Calculated properties

- Ga12O17 [P6_3/mmc, No. 194]: r²SCAN calculated least direct gap 3.43 eV
- Au2Ba3O6 [C2/m, No. 12], ISPIN = 1: r2SCAN+rVV10 calculated least direct gap 1.87 eV
- cesium lead iodide dibromide [P4/mmm, No. 123]: HSE calculated least direct gap 1.86 eV
- cubic perovskite cesium strontium chloride: HSE calculated least direct gap 6.49 eV, density 2.94 g/cm³, energy above competing phases 14 meV/atom
- AsITe [P3m1, No. 156]: HSE calculated least direct gap 1.56 eV
- CsKP3 [Fmmm, No. 69]: LAK calculated least direct gap 1.30 eV
- BaGa2Se6Sn [P1, No. 1]: HSE calculated least direct gap 2.52 eV [measured: BaGa2Se6Sn (trigonal, R3): band gap = 1.95 eV]
- LiCuAl2Se4 [Pc]: HSE calculated least direct gap 3.10 eV
- AlCsO4Ti [F-43m, No. 216]: GGA-PBE calculated least direct gap 4.55 eV
- ClLi3Nb2S4 [R-3m, No. 166]: HSE calculated least direct gap 1.85 eV
- AgPSr [I4_1md, No. 109]: HSE calculated least direct gap 0.86 eV
- Cl2CuRb [C2/m, No. 12]: HSE calculated least direct gap 4.91 eV
- Fe2LiNbO6 [Fdd2, No. 43]: r²SCAN calculated least direct gap 1.12 eV
- BaMgSi [P2_1/m, No. 11]: HSE calculated least direct gap 0.26 eV
- stannite CuInSe4Zn2: r2SCANh calculated least direct gap 1.38 eV, density 5.50 g/cm³, energy above competing phases 5 meV/atom
- Cl6MnRa2 [Fm-3m, No. 225]: r2SCAN+U calculated least direct gap 3.66 eV
- BGGSe [P1, No. 1]: r2SCANh calculated least direct gap 3.01 eV, density 5.02 g/cm³, energy above competing phases 8 meV/atom [measured: BaGa2GeSe6 (alloy, R3): band gap = 2.22 eV; BaGa2GeSe6 (trigonal, R3): density = 5.201 g/cm³ (X-ray density)]
- BeAlBC2 [P2/m]: HSE calculated least direct gap 3.13 eV
- ClCsO3U [P2_1/m, No. 11]: HSE calculated least direct gap 3.79 eV
- lutetium oxybromide [P2_13, No. 198]: HSEsol calculated least direct gap 6.20 eV, density 8.37 g/cm³, energy above competing phases 178 meV/atom
- LiAgCrF6 [P312]: HSE calculated least direct gap 2.12 eV, density 3.87 g/cm³
- orthorhombic zinc tin nitride [Pna2_1, No. 33]: r2SCAN+rVV10 calculated least direct gap 0.51 eV
- Cu3Au2O6 [C2]: HSE calculated least direct gap 1.23 eV
- Cs2NaTlW2O8 [P3m1]: HSE calculated least direct gap 5.72 eV, density 5.74 g/cm³
- Ba2PrNbO6 [P21/c]: r²SCAN (remark: 4f levels left out) calculated least direct gap 3.61 eV
- AlHO6Si2 [P1, No. 1]: HSE calculated least direct gap 7.17 eV
- BrMg2N [R-3m, No. 166]: HSE calculated least direct gap 3.29 eV
- H7IrK2 [Imm2, No. 44]: r²SCAN calculated least direct gap 4.46 eV
- lithium metasilicate [C2/m, No. 12]: HSE calculated least direct gap 9.26 eV, density 3.34 g/cm³, energy above competing phases 79 meV/atom [measured: Li2SiO3 (Cmc21): density = 2.52 g/cm³ (298 K)]
- Br5Cs4Rb [R-3m, No. 166]: HSEsol calculated least direct gap 5.43 eV, density 3.72 g/cm³, energy above competing phases 2 meV/atom
- vanadium monoxide [Amm2, No. 38]: r2SCAN+U calculated least direct gap 2.43 eV
- Br3CsTi [P6_3/mmc, No. 194]: r2SCAN+U+rVV10 calculated least direct gap 1.95 eV